Calculated properties

| formula | symmetry | system | method | remark | result | experiment |
|---|---|---|---|---|---|---|
| WSe₃ (tungsten triselenide) | Im3̄ | - | PET-OMAD-S (machine-learned potential) | - | lowest optical phonon frequency at Γ (imaginary shown as negative) 62.64 cm-1 | - |
| Ag₂La₂O₅ | C2/m | under 4 GPa | DFT-HSE06 | - | computed E_gap 0.00 eV | - |
| Zr₂Hf₂Se₅Te₃ | Pm | - | optPBE-vdW | - | formation energy -1.19 eV/atom | - |
| ZnRu₂Ce₂ | Immm | - | DFT-r2SCAN | - | formation energy -0.38 eV/atom | - |
| SrHfO₃ (strontium hafnate) | Cmcm | (001) plane strained biaxially by -1% | DFT-r2SCAN | - | lowest optical phonon frequency at Γ (imaginary shown as negative) -76.55 cm-1; average high-frequency dielectric constant 4.087; static refractive index n(0) averaged over directions 2.022 | - |
| CdHg₃Se₂Te₂ | R3m | - | DFT (LDA) | without LO-TO splitting | ω_max(Γ) 176 cm-1 | - |
| Bi₂Zr₂ZnMg | Imma | - | DFT-r2SCAN | - | mass density 8.057 g/cm3; average nearest-neighbor distance ⟨dNN⟩ 2.954 Å; lattice constant a 6.209 Å; b 6.223 Å; unit-cell parameter c 14.72 Å; mean bond length at the Mg site for 9-fold coordination 3.113 Å | - |
| TlAgS | P3m1 | keeping the KTlS lattice | GW (G₀W₀@HSE06) | - | computed E_gap 1.10 eV | - |
| GaAgCaSe₂S | P1 | - | DFT-PBEsol | - | average electron effective mass 0.17 m_e | - |
| Nb2Ta3 | C2/m | - | SevenNet-0 (machine-learned potential) | - | formation energy -0.01 eV/atom | - |
| Ga₂ZnPd₂Y | P3̄m1 | - | DFT-PBEsol | - | ρ(300 K) 29.5 μΩ·cm | - |
| SiP (silicon phosphide) | R3̄m | - | PBEsol0 | - | computed direct gap Eg,dir 3.385 eV | SiP (Cmc21): band gap 1.71 eV |
| AlSiP | R3m | - | TASK | - | computed direct gap Eg,dir 2.905 eV | - |
| Ga₄Mn | Im3̄m | (111) plane strained biaxially by -1% | MACE-MPA-0 (machine-learned potential) | - | maximum phonon frequency at Γ (simulation cell) 266.7 cm-1; elastic strain energy 1.893 meV per atom; ⟨σ∥⟩ (tension positive) -1.712 GPa | - |
| Ca2Rh3Cd | R-3m | - | DFT-HSE06 | - | volume 19.0 Å^3/atom | - |
| NiWO4 | P-1 | - | HISS | not the ground state | computed E_gap 4.51 eV | NiWO4 (wolframite, P2/c): band gap 2.97 eV |
| K₂RbFrOI₂ | I4mm | - | DFT-r2SCAN | - | computed direct gap Eg,dir 1.664 eV | - |
| ZrTiO₄ (zirconium titanate) | I4̄m2 | - | DFT-r2SCAN | - | mass density 4.370 g/cm3; average nearest-neighbor distance ⟨dNN⟩ 1.983 Å; lattice constant a 3.896 Å; unit-cell parameter c 10.17 Å; average nearest-neighbor distance at the 6-coordinate Zr site 2.080 Å | ZrTiO4 (orthorhombic, Pbcn): density 5.15 g/cm³ (theoretical density from unit cell) |
| Te2Se | R3m | at 1 GPa | PET-MAD-S 1.6+D3(BJ) (machine-learned potential) | - | volume 29.7 Å^3/atom | - |
| SnTiAl₄O₁₀ | Amm2 | - | BEEF-vdW | - | average electron effective mass 4.70 m_e | - |
| CuAsTe | P-3m1 | - | DFT-r2SCAN | - | formation energy -0.02 eV/atom | - |
| LiSi₂P₃ | Imm2 | shear strain of +1.5% between the [001] and [100] directions | SevenNet-l3i5 (machine-learned potential) | without LO-TO splitting | ω_max(Γ) 489 cm-1 | - |
| HgZn₂PbSe₂Te₂ | Cm | - | DFT-PBEsol | - | K0 30 GPa | - |
| CdScTlF₆ | P312 | keeping the CsScCdF₆ lattice | DFT-HSE06 | - | average nearest-neighbor distance ⟨dNN⟩ 2.170 Å; average nearest-neighbor distance at the 6-coordinate Tl site 3.033 Å | - |